Simulation summary

| crystal | space group | system | method | remark | result | measured |
|---|---|---|---|---|---|---|
| Ba4N2HBr | R-3m | +1.5% biaxial strain in the (0001) plane | GGA-PBEsol | doubtful | direction-averaged optical dielectric constant 6.230; mean long-wavelength refractive index 2.496 | - |
| KMgAuSe2 | P2/c | - | HSE06 | - | calculated bandgap energy 2.98 eV | - |
| MnSTe | F-43m | - | HSE06 | - | calculated min. direct gap 0.452 eV | - |
| Cs3Au2I | Immm | -3% uniaxial strain along [001], other dimensions held | HSE06 | without LO-TO splitting | highest-frequency Γ mode without LO–TO splitting 71 cm^-1 | - |
| Ta2P3 | P-6m2 | on the lattice of Mo2P3 | GGA-PBEsol | - | density of states within about 0.2 eV of the Fermi energy 0.524 states/eV per atom; direction-averaged Drude plasma frequency 3.394 eV; basal-plane Drude plasma energy ħω_p 3.370 eV; free-carrier plasma energy in the c direction 3.440 eV; direction-averaged resistivity scaling figure of merit (ρ_0λ) 19.50 10⁻¹⁶ Ω m²; ρ_0λ within the basal plane 19.14 10⁻¹⁶ Ω m² | - |
| Cu2MnSiSe2Te2 | Fmm2 | - | revTPSS | - | net magnetization 0.62 μB/atom | - |
| Ba2Y2Zn3Ag5 | P1 | - | SG4 | doubtful: it relaxed to a cell whose proportions differ from the given one's by over 8% | density of states within about 0.4 eV of the Fermi energy 0.664 states/eV per atom; mixing energy relative to BaYZn4 and BaYAg4 in the Immm structure -19.93 meV atom⁻¹ | - |
| L10 VRh | - | - | LDA | - | cell volume per atom 12.9 Å3/atom | volume 13.58 Å³/atom (diffraction) |
| TaNi3 | Pm-3m | - | HSE12 | - | cell volume per atom 12.0 Å3/atom | TaNi3 (Pmmn): volume 12.22 Å³/atom (diffraction) |
| MgCd2ZnSe4 | P-42m | - | GLLB-SC | - | calculated bandgap energy 2.29 eV | - |
| LaAu4Sn | P6/mmm | - | GGA-PBEsol | - | cell volume per atom 21.5 Å3/atom | - |
| YSc2AlN4 | R-3m | at 9 GPa | HSE06 | - | calculated bandgap energy 1.05 eV | - |
| K2CrH5 | P4/mmm | - | HISS | not the ground state | hole eff. mass (directional harmonic avg.) 1.558 m_0; polycrystalline shear modulus in the Voigt-Reuss-Hill approximation 15.17 GPa; Young's modulus E in the Hill approximation 36.99 GPa; C11 44.08 GPa; C12 3.71 GPa; C13 9.22 GPa | - |
| Pb2AlNbO6 | Fm-3m | - | LAK | doubtful | effective mass of electrons 1.46 m_0 | - |
| LiMgRhH6 | F-43m | - | mBEEF | - | effective mass of electrons 0.52 m_0 | - |
| Cd2Hg3Te5 | R3m | -2% biaxial strain in the (0001) plane | optB88-vdW | - | cell volume per atom 36.2 Å3/atom | - |
| Co2Al3 | P-3m1 | - | r²SCAN | - | cell volume per atom 13.4 Å3/atom | - |
| GaCl | Cmcm | +1.6% uniaxial strain along [001] | LDA | doubtful: it relaxed to a cell whose proportions differ from the given one's by over 8% | cell volume per atom 23.7 Å3/atom | - |
| K3AgBr2 | I4/mmm | - | r²SCAN | - | effective mass of electrons 0.51 m_0 | - |
| AgAlS2 | P3m1 | -1% biaxial strain in the (10-10) plane | SCAN+rVV10 | - | cell volume per atom 17.8 Å3/atom | unstrained AgAlS2 (P3m1): volume 18.14 Å³/atom (diffraction) |
| BaAg2SnS2Te2 | C2 | - | HSE06 | - | mean Sn-site bond distance (CN = 2) 2.399 angstrom | - |
| Be2Cd3S3Se2 | R3m | - | GGA-PBEsol | without LO-TO splitting | highest-frequency Γ mode without LO–TO splitting 603 cm^-1 | - |
| epsilon-Fe2N-type V2C | - | - | rSCAN | - | heat of formation -0.61 eV atom⁻¹ | V2C (phase not stated): formation enthalpy -35.4 kcal/mol (298 K) |
| Ba2OsBiO6 | R-3 | -0.75% uniaxial strain along [1-100] | r²SCAN+D3(BJ) | not the ground state; doubtful: the cells may differ in a second way, such as a distortion that only some of them made, so their differences needn't come from the stated change | cell volume per atom 15.3 Å3/atom | - |